DFT results

Crystal & Symmetry & Case & Theory & Remark & Result & experimental value \\
\hline
monoclinic Cu2 Hg1 Se2 Si1 Te2 & C2 & - & HISS+SOC & - & electron effective mass 0.12 m_e & - \\
monoclinic Ca5 O6 V1 & C2/m & +2% uniaxial strain along [010], other dimensions held & r2SCAN+D3(BJ) & not the ground state & magnetic moment 0.2 μB/atom & - \\
orthorhombic Ag1 Al4 Rh1 Y2 & Amm2 & - & PBEsol & - & lowest optical phonon at the zone centre (negative if imaginary) 104.0 cm⁻¹; electron-phonon coupling constant λ 0.348; electrons' mean free path at 300 K 5.945 nm & - \\
triclinic Hg6 S2 Se3 Te1 & P1 & - & r²SCAN & - & highest zone-centre vibration of the computed cell 252.5 cm⁻¹; energy of mixing from Hg3SSe2 and Hg3STe2 in the Cc structure 3.486 meV/atom & - \\
double perovskite strontium aluminum niobate & - & +0.8% uniaxial strain along [110] & r2SCAN+D3(BJ)-ATM & - & energy relative to the unstrained cell 0.698 meV/atom; uniaxial stress, positive in tension 2.375 GPa & - \\
orthorhombic Ni1 Pd4 & Immm & - & r²SCAN & - & density of states within about 0.2 eV of the Fermi level 1.087 states/eV per atom; spin polarisation near the Fermi level -66.15 %; largest spin moment on one atom 1.155 μB & - \\
monoclinic Cd3 Se2 Te4 Zn3 & Cm & - & Stillinger-Weber (force field) & without LO-TO splitting & highest zone-center phonon 297 cm-1 & - \\
tetragonal Gd1 N1 Sn1 & P4/nmm & at 1 GPa & MACE-MPA-0 (machine-learned potential) & - & volume 22 Å³/atom & - \\
monoclinic As1 Sb1 Sr2 Zn1 & P2$_1$/m & - & rev-vdW-DF2 & - & formation energy -0.9 eV/atom & - \\
tetragonal Ta2 Ti1 & I4/mmm & - & PBEsol & - & elastic Debye temperature 232.0 K & - \\
rhombohedral Ba2 Cu1 Ir1 & R3m & at 1 GPa & PET-OMAD-S (machine-learned potential) & - & volume 32 Å³/atom & - \\
trigonal Cs1 F6 Hg1 Y1 & P312 & +1% uniaxial strain along [0001] & r²SCAN & - & lowest optical phonon at the zone centre (negative if imaginary) 50.25 cm⁻¹; mean electronic relative permittivity 2.079; long-wavelength refractive index (mean over directions) 1.442; birefringence (extraordinary less ordinary index) -0.070 & - \\
hexagonal Al1 B4 Ti1 & P6/mmm & 1 + 1 superlattice & LDA & - & volume 8 Å³/atom & - \\
trigonal C1 Ge3 Si2 & P3m1 & +2.4% biaxial strain in the (11-20) plane, other dimensions held & PET-OMat-S (machine-learned potential) & - & energy relative to the unstrained cell 13.05 meV/atom; mean in-plane stress, positive in tension 4.408 GPa & - \\
ScAlN2 & R3m & -1% biaxial strain in the (11-20) plane & HSE06 & - & calculated band gap 4.1 eV & - \\
Ni3Ge & P63/mmc & - & r²SCAN & - & volume 11 Å³/atom & - \\
monoclinic Al1 Cd2 Na1 S1 Se3 & Cm & - & WC & - & calculated band gap 1.3 eV & - \\
trigonal Al4 As1 B2 P5 & P3m1 & +1.5% biaxial strain in the (0001) plane & MS2 & - & calculated smallest direct gap 1.143 eV & - \\
wolframite-type magnesium molybdate & - & at 6 GPa & SCAN+rVV10 & - & volume 10 Å³/atom & MgMoO4 (C2/m) at ambient pressure: volume 13.23 Å³/atom (293 K, diffraction) \\
rhombohedral Au2 Pd1 Zn2 & R$\bar{3}$m & at 1.5 GPa & LAK & - & density of states within about 0.2 eV of the Fermi level 0.211 states/eV per atom & - \\
tetragonal Ca2 O1 Te1 & I$\bar{4}$2d & - & TM & - & formation energy -2.2 eV/atom & - \\
monoclinic Cd1 Pt5 & C2/m & - & MACE-MPA-0 (machine-learned potential) & - & formation energy -0.1 eV/atom & - \\
WMo3Se8 & P-6m2 & - & rVV10 & without LO-TO splitting & highest zone-center phonon 331 cm-1 & - \\
trigonal I1 La1 Pt1 & P$\bar{3}$m1 & - & rVV10 & - & electron effective mass 1.13 m_e & - \\